Computed values

La2Lu2Te2SeS in P2/m / PET-OMAD-S (machine-learned potential) / E_form: -1.53 eV atom⁻¹
CrNbB₈ in C2/m / AM05 / E_form: -0.19 eV atom⁻¹
TiVC in I41md / r2SCAN meta-GGA / E_form: -0.63 eV atom⁻¹
BiInRb₂I₆ in Fm-3m / DFT (PBEsol) / E_form: -1.04 eV atom⁻¹
demicheleite-(Cl) (bismuth sulfochloride) / r2SCAN+D3(BJ) / E_form: -0.84 eV atom⁻¹; vs observed: formation enthalpy -208 kJ/mol (give or take 0.023, at 298 K, from decomposition pressures)
cubic lanthanum oxide / r2SCAN meta-GGA / E_form: -3.76 eV atom⁻¹; vs observed: La2O3 (P-3m1): formation enthalpy -1797 kJ/mol
GaTi₃ in Pm-3m / DFT (PBEsol) / E_form: -0.34 eV atom⁻¹
Fe₄ScAs₂ in P4₂/mnm / DFT (PBEsol) / E_form: -0.48 eV atom⁻¹
Ag₂Ge₄As₅P in P1 / SevenNet-0 (machine-learned potential) / E_form: -0.01 eV atom⁻¹
MoNbS₂Se₂ in C2/m, two-dimensional (2D) nanosheet, 1 layer / DFT-LDA (remark: doubtful: it includes the strain energy of another functional's geometry) / E_form: -0.90 eV atom⁻¹
SnHf₂S₅Se in Cm / DFT-LDA (remark: doubtful: it includes the strain energy of another functional's geometry) / E_form: -1.21 eV atom⁻¹
Sc5Ni4Zn in P4/mmm / SevenNet-0 (machine-learned potential) / E_form: -0.51 eV atom⁻¹